Simulation summary

Li4AgCuBi2 (space group R3m, #160), neutral missing copper atom, 32-atom cell | r2SCAN meta-GGA | density of states within about 0.4 eV of the Fermi energy 0.093 states/eV per atom
tetragonal tungsten disilicide, (101) face, 5.9 Å film | PET-OMat-S (machine-learned potential) | surface energy γ 2.1 J/m2
ScSbSe2Te (space group R3m, #160) | PBE+D3(BJ) | isotropic shear modulus μ (Hill approximation) 27.34 GPa | Young's modulus (Voigt–Reuss–Hill average) 67.78 GPa | C11 89.11 GPa | C12 24.19 GPa | C13 24.43 GPa
WMoS2Se2 (space group P1, #1), neutral missing sulfur atom (site 3 of 4), 24-atom cell | PBE0@PBE | calculated widest gap in the density of states around E_F 1.691 eV | calculated E_LUMO − E_HOMO 1.691 eV [measured: WMoS2Se2 (alloy, P63/mmc): optical gap 1.74 eV (nanostructure, UV-Vis absorbance)]
Pb3ZrTi2O9 (space group Cm, #8), neutral missing oxygen atom (site 5 of 6), 30-atom cell, from the pure elements | DFT (PBEsol) | E_f 5.0 eV
Cd4Se2STe (space group Pm, #6) | AM05 | average electron effective mass 0.06 m_0
Ga2PSb (space group P3m1, #156) | DFT (PBE) | a 4.131 angstrom | lattice parameter c 6.836 angstrom | D_calc 4.802 g/cm^3 | average nearest-neighbor distance ⟨d_NN⟩ 2.470 angstrom | avg. distance from P to its 4 NNs 2.465 angstrom
GeSi4 (space group C2) | PET-OMAD-S (machine-learned potential) | cell volume per atom 20 Å^3/atom
ilmenite-type LiNbO3 (space group R-3) | DFT (PBE) | calculated min. direct gap 3.949 eV [measured: LiNbO3 (R3c): smallest direct gap 4.12 eV (optical absorption)]
Pd3PtSe4S4 (space group P-1) | MACE-MPA-0 (machine-learned potential) (remark: doubtful: it relaxed to a cell whose proportions differ from the given one's by over 8%) | bulk modulus B_0 28 GPa
Ga5As4Sb (space group Imm2, #44), (100) face, 8.1 Å film | DFT (PBEsol) | surface energy γ 0.6 J/m2
CdSiNSb (space group P3m1, #156) | DFT (PBE) | cell volume per atom 22 Å^3/atom